First-principles data

compound & space group & case & theory & remark & result & measured \\
\hline
(110)-oriented Ge$_{3}$C$_{2}$ surface & Imm2 & 11.4 Å film & r2SCAN meta-GGA & - & electron affinity 4.48 eV & - \\
Ga2AlN3 & P-4m2 & - & HSE06 hybrid DFT & - & computed widest gap near the Fermi level 3.705 eV; computed gap between filled and empty levels 3.705 eV & Ga2AlN3 (alloy, P63mc): band gap = 4.09 eV (film, photoluminescence peak) \\
YCuP & P-6m2 & (11-20) surface, 7.8 Å film & HISS & doubtful: it includes the strain energy of another functional's geometry & surface energy 1.57 J/m² & - \\
Zr$_{3}$TaCr$_{8}$ intermetallic & Cm & yttrium replacing zirconium (next to 12 Cr, 3 Ta and 1 Zr), 1 in 9 & PBEsol+DMFT & - & largest lasting moment of a d shell in the paramagnet 0.215 μB; largest instantaneous moment of a d shell 2.082 μB & - \\
gallium niobium oxide (GaNbO$_{4}$) & C2/m & selenium replacing oxygen (site 1 of 4), 1 in 24 & r2SCAN+D3(BJ) & - & substitution energy 5.16 eV & - \\
VMo$_{4}$ intermetallic & R$\bar{3}$m & (0001) face, 13.4 Å film & DFT (PBEsol) & - & computed band gap 0.00 eV & - \\
FrCsMn2Br6 & P-6m2 & - & r2SCAN meta-GGA & not the ground state & mean electron effective mass 1.49 electron masses & - \\
Nb2Zr2B3 & C2/m & - & PET-OMAD-S (machine-learned potential) & - & formation energy -0.47 eV per atom & - \\
Pd$_{6}$CuBi intermetallic & P4/mmm & antimony replacing bismuth, 1 in 4 & r2SCAN meta-GGA & - & density of states within about 0.4 eV of the Fermi level 0.833 states/eV per atom & - \\
titanium vanadium nitride (Ti$_{3}$V$_{2}$N$_{4}$) & C2/m & (001) face, 12.4 Å film & BEEF-vdW & - & density of states within about 0.2 eV of the Fermi level 0.655 states/eV per atom & - \\
TiIr$_{2}$RhAl$_{4}$ intermetallic & R$\bar{3}$m & (11$\bar{2}$0) face, 8.5 Å film & r2SCAN meta-GGA & not the ground state & work function 4.61 eV & - \\
CaPd$_{12}$Sn$_{3}$ intermetallic & P4/mmm & - & rev-vdW-DF2 & - & density of states within about 0.4 eV of the Fermi level 0.561 states/eV per atom & - \\
Sr3V2O8 & C2 & - & rMS-RPBEl & doubtful & hole mass (harmonic mean over directions) 2.111 m_e & - \\
stannite Cu$_{2}$CdSnTe$_{4}$ & - & magnesium replacing copper, 1 in 8 & r2SCAN meta-GGA & - & substitution energy -1.05 eV & - \\
SrRuOsO6 & P312 & - & HSE12s & doubtful & computed widest gap near the Fermi level 1.746 eV; computed gap between filled and empty levels 1.746 eV; largest spin moment on one atom 2.160 μB & - \\
SrMg$_{2}$Sn$_{2}$ intermetallic & P4/nmm & (100) face, 7.1 Å film & DFT (PBEsol) & doubtful: the gap is so narrow that the bands may be crossed or inverted & computed band gap 0.07 eV & - \\